DFT (PBEsol) predicts that high-temperature BaSiO3 (+2.4% isotropic strain within the (001) plane) has an atomic volume of 16 A^3/atom.
HSE06+D3(BJ) predicts that ordered TaSe0.75S1.25 [Cm] (Cm-ordered, unlike-pair fraction 58%) has a calculated band gap Eg of 0.0 eV.
DFT (PBEsol) predicts that ordered CuI0.75Cl0.25 [P-43m] has an atomic volume of 24 A^3/atom.
HSE06 hybrid DFT predicts that Ba2ZnAsBi [P21/m] has a distance from bismuth to the closest atom in its first coordination shell of 2.795 angstrom and a longest Bi bond length in the first coordination shell of 2.795 angstrom.
PET-OMat-S (machine-learned potential) gives W5Ta4Co [P4/mmm] (remark: without LO-TO splitting) a top zone-centre optical mode of 216 1/cm.
r2SCAN meta-GGA predicts that MnFePtNi [Imm2] (remark: doubtful: it relaxed to a cell whose proportions differ from the given one's by over 8%) has an atomic volume of 13 A^3/atom.
LDA+U predicts that Cs2LiCoF6 [P-3m1] has an atomic volume of 15 A^3/atom.
rev-vdW-DF2 predicts that W3Se4Te2 [P3m1] (under an applied pressure of 3 GPa) has an atomic volume of 21 A^3/atom.
DFT (PBEsol) predicts that Rb2Al2PbSn [P4mm] (remark: doubtful) has a 589 nm reflectivity of 55.05 % and a k at 589 nm of 3.268.
MACE-MPA-0 (machine-learned potential) gives Ba2Lu2O5 [C2/m] a bulk modulus K of 53 GPa.
LDA+U gives NaNi2In2 [C2/m] a density of states within about 0.2 eV of the Fermi energy of 0.566 states/eV per atom.
SevenNet-l3i5 (machine-learned potential) gives Au4In3Sb3 [P3m1] (+2% biaxial strain in the (0001) plane) an E_strain of 3.142 meV atom⁻¹ and a mean biaxial stress (tension positive) of 1.049 GPa.
r2SCAN meta-GGA predicts that BaRu2Sb2 [I4/mmm] has a density of states within about 0.2 eV of the Fermi energy of 0.335 states/eV per atom.
PBEsol+U gives perovskite KNiF3 [Pm-3m] a magnetization M of 0.0 μ_B/atom.
r2SCAN-L predicts that Nb6AgAu3 [Amm2] has a density of states within about 0.2 eV of the Fermi energy of 0.710 states/eV per atom.
DFT (PBEsol) predicts that Na2Fe2OSe2 [I4/mmm] (spins 90° spiral) has a density of states within about 0.4 eV of the Fermi energy of 0.593 states/eV per atom, a largest local spin magnetic moment μ_spin of 3.240 μB and an energy relative to the FM-initialized state of -7.572 meV per Fe atom. Experiment gives Na2Fe2OSe2 (I4/mmm) an ordered moment of 3 μB (powder, for Fe, 57Fe Mössbauer hyperfine field extrapolated to 0 K).
r2SCAN meta-GGA predicts that In3Na2TiO6 [C2/m] has an E_form of -1.6 eV/atom.
DFT (PBEsol) predicts that MoPtGe [Pnma] has a Debye temperature derived from elastic moduli of 324.6 K.
rVV10 gives ZrTaVMoS8 [Pmm2] an E_form of -1.1 eV/atom.
r2SCAN meta-GGA predicts that Sr2MnO3 [C2/c] (remark: not the ground state) has an atomic volume of 16 A^3/atom.
HSE06 hybrid DFT gives Ca2TaIr4Si3 [P-4m2] a lowest zone-centre optic mode frequency (negative when imaginary) of 59.61 1/cm.
PET-OMat-S (machine-learned potential) predicts that Ti3Nb2C4 [C2/m] (-1.2% isotropic strain within the (010) plane) has an atomic volume of 12 A^3/atom.
EAM (force field) predicts that Mo2CoPtAl8 [R3] (-4.5% isotropic strain within the (10-10) plane) has an atomic volume of 15 A^3/atom.
r2SCAN meta-GGA gives V3Cr3Sb2 [R32] a lattice parameter along the a axis of 6.813 angstrom, a c-axis length of 8.360 angstrom, a theoretical density of 8.189 g/cm3, a nearest-neighbor distance averaged over all atoms of 2.476 angstrom, a distance from antimony to the closest atom in its first coordination shell of 2.675 angstrom and a longest Sb bond length in the first coordination shell of 2.718 angstrom.